Calculated properties

Measurements on CsI3Sn (Pnma) find a volume of 43.59 Å³/atom (300 K, diffraction).
Q: What does r²SCAN+SOC give for alpha-CsI$_{3}$Sn?
A: The atomic volume is 48.7 Å³/atom.

Q: What does EAM (force field) give for NiFe (space group P4mm) (-1.5% biaxial strain in the (001) plane, other dimensions held)?
A: The strain energy E$_{s}$ is 8.638 meV atom⁻¹ and the direction-averaged in-plane stress σ$_{ip}$ (positive for tension) is -9.066 GPa.